DFT results

- Pr2O3 (Ia-3): DFT-r2SCAN volume 17.9 Å³ per atom [measured: Pr2O3 (P321): volume 15.40 Å³/atom (diffraction)]
- AlCsP2SSe6 (C2): r2SCAN+rVV10 volume 27.9 Å³ per atom
- La2Cu3AuGe4 (P-4m2): DFT-r2SCAN volume 18.8 Å³ per atom
- Ag8Al3Ga2 (C2/m): DFT-r2SCAN volume 17.6 Å³ per atom